Computed values

Task: estimate the DFT-r2SCAN result for MnFeAl12 (Amm2).
Answer: largest atomic moment 1.01 μB, magnetisation 0.00 T and size of the spin polarisation at Fermi level 0.00 %

Task: estimate the r2SCAN+U+rVV10 result for Mn2CuO6 (P-31m).
Answer: largest atomic moment 2.51 μB, magnetisation 0.42 T, size of the spin polarisation at Fermi level 100 % and lead of parallel spins over the best other order -75 meV per magnetic atom

Q: What does r2SCAN+rVV10 give for SnAg2F7 (C2/c)?
A: The largest atomic moment is 0.48 μB, the magnetisation is 0.00 T and the lead of parallel spins over the best other order is -69 meV per magnetic atom.

Task: estimate the OFR2 result for L10 PtNi.
Answer: largest atomic moment 0.77 μB, magnetisation 0.48 T, size of the spin polarisation at Fermi level 57 % and lead of parallel spins over the best other order 31 meV per magnetic atom
As measured, Ni0.5Pt0.5 (alloy, Fm-3m) has an ordered moment of 0.28 μB (for Ni, magnetic diffuse neutron scattering). As measured, PtNi (disordered, Fm-3m) has a saturation moment per atom of 0.25 μB (disordered, vibrating sample magnetometer).

Q: What does DFT-r2SCAN give for InTi2 (P-3m1)?
A: The largest atomic moment is 1.36 μB, the magnetisation is 0.17 T, the size of the spin polarisation at Fermi level is 12 % and the lead of parallel spins over the best other order is -185 meV per magnetic atom.

Q: What does DFT-r2SCAN give for AlGa2Fe6 (C2/m)?
A: The largest atomic moment is 2.70 μB, the magnetisation is 1.57 T, the size of the spin polarisation at Fermi level is 12 % and the lead of parallel spins over the best other order is 66 meV per magnetic atom.

Task: estimate the DFT-r2SCAN result for hexagonal Co2Ge (P63/mmc).
Answer: largest atomic moment 1.57 μB, magnetisation 0.00 T, size of the spin polarisation at Fermi level 0.00 % and lead of parallel spins over the best other order -34 meV per magnetic atom

Q: What does DFT-r2SCAN give for Ni3Co3Fe (I4mm)?
A: The largest atomic moment is 2.94 μB, the magnetisation is 1.61 T, the size of the spin polarisation at Fermi level is 63 % and the lead of parallel spins over the best other order is 20 meV per magnetic atom.

Q: What does DFT-r2SCAN give for RuIr3O8 (Immm)?
A: The largest atomic moment is 0.49 μB, the magnetisation is 0.05 T, the size of the spin polarisation at Fermi level is 9 % and the lead of parallel spins over the best other order is 9 meV per magnetic atom.

Task: estimate the PBE0 result for Fe4Li8O11 (P1).
Answer: largest atomic moment 3.96 μB, magnetisation 0.00 T and lead of parallel spins over the best other order -24 meV per magnetic atom

Task: estimate the DFT-HSE06 result for magnesiochromite (magnesium chromite).
Answer: largest atomic moment 2.46 μB, magnetisation 0.00 T and lead of parallel spins over the best other order -32 meV per magnetic atom
Experimentally, it has an ordered moment of 2.63 μB (for Cr, 4.2 K).

Task: estimate the DFT-HSE06 result for CoY3O6 (Cmc21) (remark: the magnetic order is undecided).
Answer: largest atomic moment 2.85 μB, magnetisation 0.35 T and lead of parallel spins over the best other order 1 meV per magnetic atom

Task: estimate the DFT-r2SCAN result for mu-Fe7Nb6 (R-3m).
Answer: largest atomic moment 2.72 μB, magnetisation 0.00 T, size of the spin polarisation at Fermi level 0.00 % and lead of parallel spins over the best other order -21 meV per magnetic atom

Q: What does r2SCAN+rVV10 give for V2Se (P4/nmm) (remark: the magnetic order is undecided)?
A: The largest atomic moment is 0.79 μB, the magnetisation is 0.00 T and the size of the spin polarisation at Fermi level is 0.00 %.

Task: estimate the DFT-r2SCAN result for A-site-ordered perovskite Cr4Cu3YO12.
Answer: largest atomic moment 2.08 μB, magnetisation 0.00 T and lead of parallel spins over the best other order -47 meV per magnetic atom

Task: estimate the r2SCAN+U+rVV10 result for Rb6Na2MnW6O24·12H2O (R-3m) (remark: the magnetic order is undecided).
Answer: largest atomic moment 2.72 μB, magnetisation 0.04 T and lead of parallel spins over the best other order 0.0 meV per magnetic atom

Task: estimate the DFT-r2SCAN result for BaCu4O4 (P4/nbm) (remark: the magnetic order is undecided).
Answer: largest atomic moment 0.37 μB, magnetisation 0.18 T, size of the spin polarisation at Fermi level 95 % and lead of parallel spins over the best other order 0.0 meV per magnetic atom

Q: What does r2SCAN+rVV10 give for SnLa3Si (Cmmm)?
A: The largest atomic moment is 0.12 μB, the magnetisation is 0.00 T, the size of the spin polarisation at Fermi level is 0.00 % and the lead of parallel spins over the best other order is -40 meV per magnetic atom.

Task: estimate the DFT-r2SCAN result for Gd3As2Te (P-3m1) (remark: the magnetic order is undecided).
Answer: largest atomic moment 7.06 μB, magnetisation 0.00 T, size of the spin polarisation at Fermi level 0.00 % and lead of parallel spins over the best other order -14 meV per magnetic atom

Q: What does DFT-r2SCAN give for V2MnO4 (I41/amd)?
A: The largest atomic moment is 3.91 μB, the magnetisation is 0.15 T and the lead of parallel spins over the best other order is -48.1 meV per magnetic atom.
Measurements on V2MnO4 (Fd-3m) find an ordered moment of 4.2 μB (for Mn, roughly, at 5 K, by neutron diffraction, on a powder). Measurements on V2MnO4 (spinel, Fd-3m) find a saturation moment per atom of 0.3 μB.

Task: estimate the r2SCAN+rVV10 result for henmilite (Ca2Cu[B(OH)4]2(OH)4) (P-1).
Answer: largest atomic moment 0.66 μB, magnetisation 0.00 T and lead of parallel spins over the best other order -2 meV per magnetic atom

Q: What does DFT-r2SCAN give for FeCuLa2O6 (P21/c)?
A: The largest atomic moment is 3.49 μB, the magnetisation is 0.30 T and the lead of parallel spins over the best other order is 116 meV per magnetic atom.

Q: What does r2SCAN+U give for Mn2SrF6 (Pnma)?
A: The largest atomic moment is 4.21 μB, the magnetisation is 0.00 T and the lead of parallel spins over the best other order is -14 meV per magnetic atom.

Task: estimate the r2SCAN+U result for Na2CuP2O7 (C2/c).
Answer: largest atomic moment 0.73 μB, magnetisation 0.00 T and lead of parallel spins over the best other order -2 meV per magnetic atom

Q: What does r2SCAN+U give for Mo3Ni2O8 (P63mc) (remark: the magnetic order is undecided)?
A: The largest atomic moment is 1.70 μB, the magnetisation is 0.33 T and the lead of parallel spins over the best other order is -1 meV per magnetic atom.
In experiments on it, the ordered moment is 1.1 μB (hexagonal, polar honeycomb M2Mo3O8 type, single crystal, for Ni, 2 K, single-crystal neutron diffraction).

Task: estimate the r2SCAN+U result for hexagonal FeBaO3 (remark: the magnetic order is undecided).
Answer: largest atomic moment 3.80 μB, magnetisation 0.00 T, size of the spin polarisation at Fermi level 0.00 % and lead of parallel spins over the best other order -7 meV per magnetic atom
As measured, FeBaO3 (cubic perovskite, Pm-3m) has a saturation moment per atom of 0.7 μB (powder, in a saturating field, magnetisation).

Q: What does DFT-r2SCAN give for Mn2Gd (R-3m) (remark: the magnetic order is undecided)?
A: The largest atomic moment is 7.54 μB, the magnetisation is 0.93 T, the size of the spin polarisation at Fermi level is 21 % and the lead of parallel spins over the best other order is -295 meV per magnetic atom.
As measured, Mn2Gd (Fd-3m) has a saturation magnetisation of 0.27 T (0 K).

Q: What does DFT-r2SCAN give for Zr2Fe3Ga (P63/mmc)?
A: The largest atomic moment is 2.45 μB, the magnetisation is 0.00 T, the size of the spin polarisation at Fermi level is 0.00 % and the lead of parallel spins over the best other order is -22 meV per magnetic atom.

Task: estimate the DFT-r2SCAN result for Sr4Zn3Ga (Pm).
Answer: largest atomic moment 0.04 μB, magnetisation 0.02 T and size of the spin polarisation at Fermi level 25 %

Task: estimate the DFT-HSE06 result for rutile-type cobalt(II) fluoride.
Answer: largest atomic moment 2.65 μB, magnetisation 0.00 T and lead of parallel spins over the best other order -12 meV per magnetic atom
Experimentally, it has an ordered moment of 2.57 μB (rutile, powder, for Co, neutron diffraction).

Q: What does DFT-HSE06 give for beta-chromium phosphate?
A: The largest atomic moment is 2.42 μB, the magnetisation is 0.00 T and the lead of parallel spins over the best other order is -9 meV per magnetic atom.
Measurements on it find an ordered moment of 2.55 μB (for Cr, give or take 0.1, at 5 K, by neutron diffraction, on a powder).

Q: What does r2SCAN+U give for MnAs2O6 (P-31m)?
A: The largest atomic moment is 4.34 μB, the magnetisation is 0.00 T and the lead of parallel spins over the best other order is -4 meV per magnetic atom.